| Compound | Space group | Case | experiment | Method | Remark | Result |
|---|---|---|---|---|---|---|
| Ta3ZnC2 | P63/mmc | B substituting for C, 1 in 16 | - | TM | - | density of states within about 0.4 eV of the Fermi level 0.376 states/eV per atom |
| CoSiTi | P4/nmm | Co<sub>Si</sub><sup>0</sup> center, 24-site supercell | - | HSE06 | - | density of states within about 0.4 eV of the Fermi level 0.515 states/eV per atom |
| LiNb4O6 | Pmmm | neutral Li-on-Nb antisite (site 3 of 3), 33-atom cell | - | r²SCAN+SOC | doubtful: the average over energy may be far from the value at the Fermi level itself, and can even change the other way | density of states within about 0.4 eV of the Fermi level 0.184 states/eV per atom |
| MgPtSn | P-62m | Ni substituting for Pt (next to 3 Mg and 6 Sn), 1 in 9 | - | PBEsol | - | density of states within about 0.4 eV of the Fermi level 0.344 states/eV per atom |
| Ag<sub>10</sub>LaSr | Pmmm | Au<sub>Ag</sub> center (site 2 of 5), 1-in-20 replacement | - | r²SCAN+SOC | - | density of states within about 0.4 eV of the Fermi level 0.476 states/eV per atom |
| Al<sub>3</sub>CuGe<sub>2</sub>In<sub>2</sub>Mg | Amm2 | - | - | HSE06 | - | density of states within about 0.4 eV of the Fermi level 0.305 states/eV per atom; energy of mixing from Mg3CuAl3Ge2 and In3CuAl3Ge2 in the P-62m structure 14.02 meV/atom |
| HfNbPtS<sub>6</sub> | P3m1 | - | - | HSE06+D3(BJ) | - | density of states within about 0.4 eV of the Fermi level 0.191 states/eV per atom |
| Pt5S2Se3Te5 | P3m1 | P substituting for Te (site 4 of 5), 1 in 15 | - | HISS | - | density of states within about 0.4 eV of the Fermi level 0.156 states/eV per atom |
| B3N2As | P3m1 | neutral B vacancy (site 3 of 6), 48-atom cell | - | PBEsol | - | density of states within about 0.4 eV of the Fermi level 0.077 states/eV per atom |
| MoS<sub>8</sub>WZr<sub>2</sub> | Pm | Va<sub>S</sub><sup>0</sup> center (site 2 of 8), 24-site supercell | - | rVV10 | - | density of states within about 0.4 eV of the Fermi level 0.517 states/eV per atom |
| GaIr<sub>2</sub>Ti | P4/mmm | Ga<sub>Ti</sub><sup>0</sup> center, 32-site supercell | - | r2SCAN | - | density of states within about 0.4 eV of the Fermi level 0.343 states/eV per atom |
| NiAs-type PtSn | - | - | - | MS-B86bl | - | density of states within about 0.4 eV of the Fermi level 0.349 states/eV per atom |
| C<sub>4</sub>CrHf<sub>4</sub>Ti | C2/m | N<sub>i</sub><sup>0</sup> center, 30-site supercell | - | mBEEF | - | density of states within about 0.4 eV of the Fermi level 0.430 states/eV per atom |
| orthorhombic perovskite CaCrO<sub>3</sub> | - | - | ordered moment = 1.2 μB (perovskite, for Cr, quoted experimental value) | r²SCAN+rVV10 | not the ground state | density of states within about 0.4 eV of the Fermi level 0.415 states/eV per atom; spin polarisation near the Fermi level 100 %; largest spin moment on one atom 1.812 μB |
| Rb2LiCdF6 | Fm-3m, No. 225 | neutral Rb_i, cell size N_atoms = 40 | - | mBEEF | doubtful: the average over energy may be far from the value at the Fermi level itself, and can even change the other way | density of states within about 0.4 eV of the Fermi level 0.546 states/eV per atom |
| HfOTi<sub>2</sub>Zr | P4/mmm | - | - | TM | - | density of states within about 0.4 eV of the Fermi level 0.884 states/eV per atom |
| Pd4Au3In2 | C2/m | neutral Au vacancy (next to 3 Au, 3 In and 6 Pd), 36-atom cell | - | PBEsol | - | density of states within about 0.4 eV of the Fermi level 0.376 states/eV per atom |
| Ru<sub>6</sub>TaTi | P4/mmm | - | - | AM05 | - | density of states within about 0.4 eV of the Fermi level 1.166 states/eV per atom |
| Zr3Ge2 | P4/mbm | neutral Zr vacancy (6-fold site), 30-atom cell | - | SCAN | - | density of states within about 0.4 eV of the Fermi level 0.693 states/eV per atom |
| Se<sub>4</sub>Ti<sub>5</sub> | I4/m | Cl<sub>Se</sub> center, 1-in-12 replacement | - | r2SCAN | - | density of states within about 0.4 eV of the Fermi level 0.703 states/eV per atom |
| Ba2PtAs2 | C2/m | Te substituting for As (3-fold site), 1 in 12 | - | r²SCAN+SOC | - | density of states within about 0.4 eV of the Fermi level 0.385 states/eV per atom |
| AuInPtSr | R3m | Zn<sub>In</sub> center, 1-in-8 replacement | - | r2SCAN | doubtful: the average over energy may be far from the value at the Fermi level itself, and can even change the other way | density of states within about 0.4 eV of the Fermi level 0.377 states/eV per atom |
| CuHf<sub>4</sub>Zn | P4/mcc | Hf<sub>Cu</sub><sup>0</sup> center, 24-site supercell | - | r2SCAN | - | density of states within about 0.4 eV of the Fermi level 0.931 states/eV per atom |
| La4Cu2O | I4/mmm | F substituting for O, 1 in 5 | - | PBEsol | - | density of states within about 0.4 eV of the Fermi level 0.817 states/eV per atom |
| FeNi<sub>2</sub>Pt | I4/mmm | - | - | SOGGA | - | density of states within about 0.4 eV of the Fermi level 1.015 states/eV per atom; spin polarisation near the Fermi level -50.02 %; largest spin moment on one atom 2.961 μB |
| Sc3Ni7B2 | C2/m | Co substituting for Ni (site 3 of 3), 1 in 21 | - | PBEsol | - | density of states within about 0.4 eV of the Fermi level 0.572 states/eV per atom |
| AsCu<sub>3</sub>S<sub>4</sub> | I-42m | Ag<sub>As</sub> center, 1-in-4 replacement | - | rev-vdW-DF2 | - | density of states within about 0.4 eV of the Fermi level 0.455 states/eV per atom |
| Co<sub>5</sub>Mn<sub>6</sub>Ni | Immm | - | - | HSE06 | doubtful: the cells may be in different spin or electronic states, so their differences needn't come from the stated change | density of states within about 0.4 eV of the Fermi level 0.661 states/eV per atom; spin polarisation near the Fermi level -64.95 % |
| Al<sub>8</sub>Au<sub>2</sub>CaCu<sub>2</sub> | C2/m | - | - | PBEsol | - | density of states within about 0.4 eV of the Fermi level 0.240 states/eV per atom |
| Au<sub>7</sub>Zn | Fm-3m | - | - | LDA | - | density of states within about 0.4 eV of the Fermi level 0.317 states/eV per atom |
| N<sub>4</sub>Ta<sub>2</sub>TiW | P3m1 | Pb<sub>Ta</sub> center (site 1 of 2), 1-in-8 replacement | - | LDA | - | density of states within about 0.4 eV of the Fermi level 0.313 states/eV per atom |
| Ge<sub>2</sub>Nb<sub>2</sub>Si<sub>4</sub>Ta | P1 | - | - | PBEsol | - | density of states within about 0.4 eV of the Fermi level 0.320 states/eV per atom; shear modulus (Hill average) 138.7 GPa; Young's modulus (Hill average) 331.3 GPa; highest zone-centre vibration of the computed cell 388.1 cm⁻¹; energy of mixing from TaNb2Ge6 and TaNb2Si6 in the C222 structure 17.64 meV/atom; Poisson's ratio (Hill average) 0.195 |